Calculated properties

## NiCo2Ge3 (#12)
LDA results
N(E) within ~0.2 eV of E_F: 0.610 states/eV per atom

## Pd4Ru2Sc3Zr3 (#139), -1.6% (110) biaxial strain
GGA-PBEsol results
softest optical mode frequency at q = 0 (negative if unstable): 68.83 cm⁻¹

## Al2SbBi (#122)
r²SCAN results
volume per atom: 31 A^3/atom

## VBa2SbO6 (#225)
GGA-PBEsol results
formation energy per atom: -2.4 eV atom⁻¹

## Sn2PtPd (#31)
PBEsol+DMFT results
largest screened d-shell local moment in the paramagnetic phase: 0.021 μ_B
max. d-shell μ_inst: 0.702 μ_B
quasiparticle mass enhancement factor m*/m_b: 1.006

## Au2Pt (#12)
HSE06 results
volume per atom: 17 A^3/atom

## NiW2 (#65), lattice parameters set to W2Mo values
GGA-PBEsol results
N(E) within ~0.2 eV of E_F: 1.092 states/eV per atom

## 2H-MoTe2, ε_[1-100] = -0.5%, uniaxial
r2SCAN0 results
calculated E_g: 1.9 eV
measured: unstrained MoTe2 (2H hexagonal, P63/mmc): band gap = 0.83 eV

## In2YCsI6 (#146)
GGA-PBEsol results
electron effective mass m*: 2.11 mₑ

## ZrWTa2Se8 (#156)
r2SCAN+rVV10 results
volume per atom: 23 A^3/atom

## NbZrF6 (#225)
SevenNet-l3i5 (machine-learned potential) results
formation energy per atom: -3.0 eV atom⁻¹

## SnTiCa2O6 (#225)
WC results
remark: doubtful
directional harmonic mean hole mass ⟨1/m_h*⟩⁻¹: 1.091 mₑ